PET-OMat-S (machine-learned potential) run on PdZr3Si3 (space group C2/m, no. 12) finished: volume = 17 A^3/atom
SOGGA run on Au3In (space group Pmmn), +0.75% biaxial strain in the (001) plane finished: volume = 18 A^3/atom; vs expt.: unstrained Au3In (Pmmn): volume = 17.98 Å³/atom (diffraction)
LDA run on SrS3 (space group Aea2, no. 41) finished: volume = 23 A^3/atom
PET-MAD-S 1.6 (machine-learned potential) run on Hf6NO (space group P-3), -1% biaxial strain in the (0001) plane finished: volume = 17 A^3/atom
PBEsol+U run on cubic PbBaO3 (space group Pm-3m, no. 221) finished: volume = 16 A^3/atom; vs expt.: PbBaO3 (C2/m): volume = 15.47 Å³/atom (diffraction)
PBEsol run on Rb2AgF5 (space group P4/mmm), -0.5% uniaxial strain along [100] finished: volume = 20 A^3/atom
PET-OMat-S (machine-learned potential) run on InNi2U2 (space group P4/mbm, no. 127), +0.8% biaxial strain in the (001) plane finished: volume = 19 A^3/atom
PET-OMat-S (machine-learned potential) run on GaAl2In3N5Sb (space group Cm, no. 8) finished: volume = 17 A^3/atom
PET-OMat-S (machine-learned potential) run on CuCoTi4 (space group P4/mmm, no. 123), +1% biaxial strain in the (110) plane finished: volume = 15 A^3/atom
HSE06 run on Ta2NiCo6Si2 (space group P3m1, no. 156) finished: volume = 12 A^3/atom
PET-OMAD-S+D3(BJ) (machine-learned potential) run on CSe2 (space group R-3c, no. 167), at 1 GPa finished: volume = 23 A^3/atom
HSE06+D3 run on CdI2-type SiS2 (space group P-3m1, no. 164) finished: volume = 18 A^3/atom; vs expt.: SiS2 (I-42d): volume = 21.34 Å³/atom (diffraction)
r2SCAN+D3(BJ) run on P (space group P42/mnm, no. 136) (remark: doubtful) finished: volume = 18 A^3/atom; vs expt.: P (Cmce): volume = 19.03 Å³/atom (293 K, diffraction)
PET-OMAD-S (machine-learned potential) run on Al2Cu3Ta (space group P63/mmc, no. 194) finished: volume = 13 A^3/atom
BEEF-vdW run on PdY (space group Pnma, no. 62) finished: volume = 23 A^3/atom
r²SCAN run on In6Sr2Si (space group P-3m1, no. 164) finished: volume = 27 A^3/atom